Calculated properties

* Bi₆WO₁₂ (space group R3̄): hybrid DFT (HSE06) computed least direct gap 3.62 eV
* Ag₂Al₂TeSe₃ (space group C2): r²SCAN+rVV10 shear modulus 16 GPa, Young's modulus 44 GPa
* Ba3As2P (space group P-62m): hybrid DFT (HSE06) computed least direct gap 1.16 eV, computed band gap with spin-orbit coupling 0.93 eV, density 4.67 g/cm³, energy above competing phases -4 meV/atom
* CaAg₂S₂ (space group P3̄m1), neutral Ag vacancy, Ag-rich: DFT (r2SCAN) defect formation energy 0.7 eV
* LaAg(CO3)2 (space group Pmc21): r²SCAN+rVV10 volume 12 Å³/atom
* Cu2HgSnSe2S2 (space group C2), compare: mixture: DFT (PBEsol) volume in PBEsol 22.41 Å³ per atom, formation energy in PBEsol -0.289 eV per atom
* Y₄RuCd (space group F4̄3m): DFT (r2SCAN) volume 26 Å³/atom
* Ag₂ZnSnTe₃S (space group Cm), neutral Zn vacancy: r²SCAN+rVV10 change of the net moment by a vacancy 0.00 μB
* Ge2TeSe (space group Pm): r²SCAN+rVV10 volume 25 Å³/atom
* CoAl3 (space group C2/m), interstitial Br: DFT (r2SCAN) volume that one added Br atom takes up 14.1 Å³, change of the cell's net moment with one Br atom added 0.00 μB
* CuNi₉O₁₀ (space group P1̄): r²SCAN+U elongation of the equilibrium shape 1.016, flatness of the equilibrium shape 1.05, share of the equilibrium shape on its main form of face 35 %, mean surface energy of the equilibrium shape 1.05 J/m², formation energy of a 5 nm particle -1.080 eV per atom, sphericity of the equilibrium shape 0.81
* Ba6ZrS8 (space group Fm-3m), S vacancy: the study of a defect in DD-RSH-CAM (on r²SCAN+rVV10's structures) defect's deepest level by DD-RSH-CAM, from the nearer band edge 1.20 eV, anion vacancy's donor level below the conduction-band bottom, by DD-RSH-CAM 0.30 eV
* Sr₂SnO₄ (distrontium stannate) (space group Pbam), (101)-oriented surface: DFT (r2SCAN) surface energy 0.8 J/m2
* SrP₃ (space group C2/m): DFT (r2SCAN) volume 22 Å³/atom
* Dy₃Sb₅O₁₂ (space group I4̄3m): DFT (r2SCAN) energy of formation -2.4 eV/atom
* Ba₄Sb₄Se₁₁ (space group Pnnm): hybrid DFT (HSE06) computed least direct gap 1.70 eV, computed band gap with spin-orbit coupling 1.63 eV
* wurtz-stannite Ag₂CdSiS₄, Li interstitial: r²SCAN, against HSE06's band edges defect's donor level, below the conduction-band bottom 0.09 eV, defect's acceptor level, above the valence-band top 2.11 eV, defect's deepest level, from the nearer band edge 0.09 eV
* BaBe₂(BO₃)₂ (space group Fddd): an optimally tuned hybrid (PBE-based) tuned share of exact exchange at short range 35.4 %, spread of the Wannier function that it's tuned on 1.10 Å²
* CaNiSi2O6 (space group C2/c): HSE06, on the structure from r²SCAN+U, of the electrons alone, at long wavelengths refractive index 1.740, birefringence 0.037; vs measured: refractive index 1.7362 (clinopyroxene, at 589 nm, least principal value)
* YMgCo₂Ni₂ (space group Imm2), (001)-oriented surface: DFT (r2SCAN) surface energy 1.8 J/m2
* Ag₂CdGeTe₂Se₂ (space group C2): HSE06 with spin-orbit coupling where it matters, averaged at 300 K, over all directions mean hole mass in HSE06 0.51 mₑ
* ZnIn2GeN4 (space group I-42m): r²SCAN, with faces that a learned potential relaxed and DFT didn't formation energy of a 5 nm particle, from slabs that a learned potential relaxed and DFT didn't 0.039 eV per atom
* Ra₃LaO₄ (space group C2/m): DFT (PBEsol) shear modulus 38 GPa, Young's modulus 98 GPa
* Li₂CaGeO₄ (lithium calcium germanate) (space group I4̄2m): r²SCAN+rVV10 volume 11 Å³/atom; vs measured: volume 10.89 Å³/atom (diffraction)
* ordered In₀.₅Al₀.₅Bi (space group I4̄2d): r²SCAN+rVV10 computed band gap 0.0 eV
* K₄Zr₅O₁₂ (space group P3̄m1): the study of doping limits (r²SCAN, against HSE06's band edges) n-type doping limit below the conduction-band bottom -0.19 eV, p-type doping limit above the valence-band top 0.76 eV
* CsCu₃S₂ (space group C2/m): DFT (r2SCAN) net moment 0.0 μB/atom
* MnCoGe (space group P63mc), (10-12) surface: DFT (r2SCAN) (remark: on the first side of (10−12), next to Co and Mn) energy of NH3's fragments side by side in r2SCAN -0.57 eV
* Cs₂ZrO₃ (cesium metazirconate) (space group Cmcm): G0W0 with the Bethe-Salpeter equation (from r²SCAN) energy of the lowest direct exciton by G0W0 and the Bethe-Salpeter equation 5.25 eV
* Cu₂GaAlTe₄ (space group I4̄): DFT (r2SCAN) shear modulus 28 GPa, Young's modulus 71 GPa
* CrCoGa₂ (space group Fm3̄m), (110)-oriented surface: DFT (r2SCAN) surface energy 1.2 J/m2
* CuGa₁₅Bi₈P₈ (space group C2): r²SCAN+rVV10 bulk modulus 63 GPa